First-principles data

According to PBEsol, Y5Sb3 (space group P63/mcm) (-1% uniaxial strain along [1-100]) has a lattice constant a of 8.820 Å, a lattice constant c of 6.245 Å, a density of 6.349 g/cm³, a mean distance to the nearest neighbour of 3.042 Å, a shortest distance from Y to its first shell of neighbours of 3.006 Å and a longest distance from Y to its first shell of neighbours of 3.817 Å. Measurements on unstrained Y5Sb3 (P63/mcm) find a = 8.889, c = 6.326 Å (powder X-ray diffraction).
At the PBE level, trigonal Ho2O2Te (space group P-3m1, No. 164) shows a largest spin moment on one atom of 3.716 μB.
According to PET-OMAD-S (machine-learned potential), Sn3Si7 (space group I-4m2) has a lowest optical phonon at the zone centre (negative if imaginary) of 35.87 cm⁻¹.
According to PBE, rhombohedral InGaN2 (space group R-3m, No. 166) (constrained to the InAlN2 lattice) (remark: without LO-TO splitting) has a highest zone-center phonon frequency of 593 cm⁻¹.
According to MACE-MPA-0 (machine-learned potential), tetragonal TiTaO4 (space group P-42_1m, No. 113) (ε_biax = -2.25% in the (001) plane, all other strains zero) has an energy relative to the unstrained cell of 16.82 meV/atom and a mean in-plane stress, positive in tension of -11.19 GPa.
At the r2SCAN level, orthorhombic Ga2AlN3 (space group Imm2, No. 44) shows a mean electron effective mass of 0.23 electron masses.
At the r²SCANh level, cubic Si5Ge3 (space group P-43m, No. 215) (uniaxially strained by -2.25% along [110], zero transverse strain) shows a theoretical smallest direct gap of 0.916 eV.
According to PBEsol, rhombohedral In6GaSb7 (space group R3m, No. 160) has a volume of 33.8 Å³ per atom.
According to PBE, monoclinic Au7Cu3 (space group C2, No. 5) ((100) plane strained biaxially by -1.5%) (remark: doubtful) has an energy relative to the unstrained cell of 1.867 meV/atom.
According to PBE, monoclinic K3TaNb2O9 (space group Cm, No. 8) has a theoretical smallest direct gap of 2.428 eV.
At the PET-OMat-S (machine-learned potential) level, orthorhombic PtPdSi2 (space group Pmn2_1, No. 31) (ε_biax = -3% in the (001) plane, all other strains zero) shows an energy relative to the unstrained cell of 32.91 meV/atom and a mean in-plane stress, positive in tension of -12.43 GPa.
According to PBEsol, hexagonal PtVSi (space group P6_3/mmc, No. 194) (ε_biax = +1.5% in the (0001) plane, all other strains zero) has a net magnetic moment of 0.16 μB per atom.
At the PBE level, tetragonal SrMnSi2 (space group I4/mmm, No. 139) (8 GPa) (remark: doubtful) shows a density of states within about 0.2 eV of the Fermi level of 0.718 states/eV per atom.
At the Tersoff (force field) level, hexagonal GaN (ε_[0001] = -1.5%, uniaxial) shows an energy relative to the unstrained cell of 2.582 meV/atom and a uniaxial stress, positive in tension of -4.814 GPa.
At the PBE level, tetragonal Sr2TiHfO6 (space group P4/mmm, No. 123) (4.5 GPa) shows a change in volume of -2.570 %.
At the PBE level, ScInN2 (space group P4/mmm) shows a volume of 12.3 Å³ per atom.
At the r2SCAN level, trigonal MgZnO2 (space group P3m1, No. 156) (ε_[11-20] = +3%, uniaxial) shows a volume of 11.9 Å³ per atom.
At the r2SCAN level, trigonal GaBNP (space group P3m1, No. 156) shows a volume of 11.8 Å³ per atom.
According to SevenNet-0+D3(BJ) (machine-learned potential), rhombohedral MoSeTe (space group R3m, No. 160) has a formation energy of -0.51 eV per atom.
According to PET-OMAD-S (machine-learned potential), cubic Al3GaSb4 (space group P-43m, No. 215) ((001) plane strained biaxially by -1%) has an energy relative to the unstrained cell of 1.348 meV/atom and a mean in-plane stress, positive in tension of -0.770 GPa.
At the LDA level, Cs2SnPbCl3Br3 (space group Pm) (at 4.5 GPa) (remark: doubtful: it relaxed to a cell whose proportions differ from the given one's by over 8%) shows a mean electron effective mass of 0.26 electron masses.
At the PBE level, monoclinic SnSi2O6 (space group C2, No. 5) shows a lattice constant a of 9.356 Å, a lattice constant b of 4.960 Å, a lattice constant c of 5.762 Å, a density of 3.365 g/cm³, a mean distance to the nearest neighbour of 1.676 Å and a β of the conventional cell of 90.65 °.
According to PBEsol, tetragonal Ni2NF (space group P-4m2, No. 115) has a volume of 10.0 Å³ per atom.
According to HSEsol, tetragonal Pb2ZrTiO6 (space group I4mm, No. 107) ((100) plane strained biaxially by +1%) has a theoretical smallest direct gap of 3.838 eV.
According to PBEsol, monoclinic GaAl7As8 (space group C2/m, No. 12) has a volume of 18.2 Å³ per atom.
At the PBEsol level, trigonal Be2Cd4Se3Te3 (space group P3m1, No. 156) shows a density of 5.547 g/cm³, a mean distance to the nearest neighbour of 2.506 Å, a lattice constant a of 4.210 Å, a lattice constant c of 21.21 Å and a mean distance from the Be site to its 4 nearest neighbours of 2.466 Å.
At the SevenNet-0 (machine-learned potential) level, 6H-GeC (initial structure: P63mc) shows an energy relative to the P3m1 structure of -0.59 meV/atom.
At the LDA level, γ-Nb5Si3 (ε_biax = -3% in the (11-20) plane, all other strains zero) (remark: doubtful: the average over energy may be far from the value at the Fermi level itself, and can even change the other way) shows a density of states within about 0.4 eV of the Fermi level of 0.661 states/eV per atom.
According to PW91, rhombohedral NaNbO3 (space group R3m, No. 160) has a volume of 12.7 Å³ per atom. In the lab, NaNbO3 (Pbcm) shows a volume of 11.89 Å³/atom (diffraction).
According to rev-vdW-DF2, trigonal ScGe2SbTe5 (space group P3m1, No. 156) (ε_[11-20] = +3.6%, uniaxial) has a mean transverse strain of -0.978 %.
At the PBEsol level, β-HfMo2O8 (space group C2/c, No. 15) shows a theoretical smallest direct gap of 2.947 eV.
At the LDA level, a 2D form of Sn2S3Se (remark: doubtful: it includes the strain energy of another functional's geometry) shows a formation energy of -0.42 eV per atom.